Computed values

compound & space group & system & method & atomic volume [A^3/atom] & experimental value \\
\hline
trigonal Sb2 Te3 & P-3m1 & - & vdW-DF3-opt1 & 33.0 & Sb2 Te3 (R-3m): volume 31.97 Å³/atom (302 K, diffraction) \\
cubic C1 Sc2 & Fd-3m & - & r²SCAN+SOC & 17.7 & - \\
monoclinic Hg1 S2 Se2 Zn3 & Pm & uniaxial strain ∥ [100]: +2% & r2SCAN & 22.9 & - \\
rhombohedral Ca2 La1 Nb1 O6 & R3 & at p = 8 GPa & optB88-vdW & 13.7 & - \\
trigonal Al3 As4 In3 Sb2 & P3m1 & at p = 1 GPa & r²SCAN+D4 & 27.1 & - \\
orthorhombic Hg1 S4 Sn3 & Cmmm & - & HSE06 & 23.5 & - \\
triclinic In1 P1 S3 Se1 & P1 & uniaxial strain ∥ [001]: +1.5% & PET-OMAD-S+D3(BJ) (machine-learned potential) & 23.1 & - \\
orthorhombic Ba2 Na1 O3 & Immm & - & PBEsol & 18.0 & - \\
TaNbGe & Fmmm & - & mBEEF & 16.5 & - \\
CdI2-type HfS2 & - & - & LDA & 20.7 & - \\
Hf2TiRh & P4/mmm & - & PET-OMat-S (machine-learned potential) & 18.5 & - \\
rhombohedral C5 Nb2 Si3 & R3m & - & PBEsol & 11.7 & - \\